Calculated properties

DFT-HSE06 gives a (100)-oriented Cs2CuNbSe4 surface in Fddd, #70 (5.7 Å film) a CBM depth below vacuum of 3.1 eV. In the lab, Bi2O2Se (I4/mmm) shows a volume of 18.49 Å³/atom (diffraction). DFT-PBEsol gives Bi2O2Se in Fmmm a V/N of 18 Å³ per atom. PW91 predicts that As substituting for Si in Co2HfSi2 in I4/mmm (1 in 10) (remark: doubtful: it includes the strain energy of another functional's geometry) has a substitution energy of 0.9 eV. HSE06@PBE gives a (11-20)-oriented Li2NbO6Ta surface in R-3, #148 (5.2 Å film) (remark: doubtful: the cells may differ in a second way, such as a distortion that only some of them made, so their differences needn't come from the stated change) a CBM depth below vacuum of 2.3 eV. PBE+D3(BJ) gives W2Se3Te in Pmc21 (remark: doubtful) an electron effective mass m* of 0.44 m₀. DFT-PBEsol gives Pb5S3Se2 in R-3m, #166 a unit-cell parameter a of 4.230 Å, a lattice parameter c of 51.79 Å, a ρ_calc of 8.008 g/cc, a mean NN distance of 2.982 Å and a min. internuclear distance of 2.958 Å. HSE06@PBE gives a slab cut parallel to the (100) plane of Al2Cl3Ga2P3 (about 10 Å thick (on the ordered crystal's own axes), with As for the outermost P) a calculated smallest direct gap of 2.258 eV. AM05 predicts that Cd2S2SeZn in P3m1, #156 has a V/N of 24 Å³ per atom. DFT-PBEsol predicts that GeSiW in I4mm, #107 has a mean density of states in a window of roughly ±0.2 eV centred on EF of 0.158 states/eV per atom and an avg. Fermi velocity vF of 5.020 10⁵ m/s. HSE06@PBE predicts that AlGaF6 in P4/mmm has a calculated bandgap energy of 7.6 eV. PBEsol+D3(BJ) predicts that an ultrathin sheet of Ga2In2Se3Te in Pm, #6 (1 layer) has an energy of cleavage of 0.5 J/m². DFT-PBEsol gives AsIn2P in P3m1, #156 a unit-cell parameter a of 4.221 Å and a lattice parameter c of 6.936 Å. DFT-r2SCAN predicts that Al2GaInO6 in R3, #146 has a calculated bandgap energy of 4.0 eV. As measured, ZnTe (F-43m) has a = 6.103 Å (cubic) and a density of 5.51 g/cm³ (300 K). DFT (LDA) gives zinc telluride (ZnTe) a unit-cell parameter a of 6.006 Å, a ρ_calc of 5.916 g/cc, a mean NN distance of 2.601 Å and an average distance between Zn and its 4 nearest neighbours of 2.601 Å. DFT-PBE predicts that a (110)-oriented L10 NiPt surface (7.7 Å film) has a surface energy γ of 2.0 J/m². PBE0 gives P(S) (next to 3 Hf) in HfS4Sn in P-3m1, #164 (1 in 16) a calculated widest gap in the density of states around EF of 0.921 eV and a calculated HOMO-LUMO gap of 0.000 eV. DFT-PBE gives a (100)-oriented NiSi2Ti surface in Pmn21, #31 (7.6 Å film) an electron work function of 4.3 eV. MS2 gives Cr3Si-type trimolybdenum silicide a mean density of states in a window of roughly ±0.4 eV centred on EF of 0.464 states/eV per atom. DFT-PBE gives the (11-20) surface of Cd2SSe in P3m1 (4.3 Å film) a mean NN distance of 2.508 Å, a vertical distance between the film's topmost and bottommost nuclei of 2.724 Å and a min. internuclear distance of 2.474 Å. DFT-PBEsol gives the (11-20) face of yttrium orthoaluminate (YAlO3) in R-3c, #167 (7.9 Å film) a CBM depth below vacuum of 2.5 eV. DFT-PBEsol gives a (100)-oriented Si2TiV surface in Immm, #71 (3.4 Å film) a surface energy γ of 2.1 J/m². DFT-PBE predicts that a sheet of Hf2Sn2Se3STe4 has an E_form of -0.6 eV atom⁻¹. DFT-r2SCAN gives a (001)-oriented KNa2S4Sb surface in I-42m, #121 (7.8 Å film) an E_vac − E_VBM of 6.5 eV. r2SCAN+rVV10 gives V(Si)^{0} in Ge2SiSn in P-4m2, #115 (32-atom cell, from the pure elements) (remark: doubtful) a defect formation enthalpy ΔHf of 2.6 eV.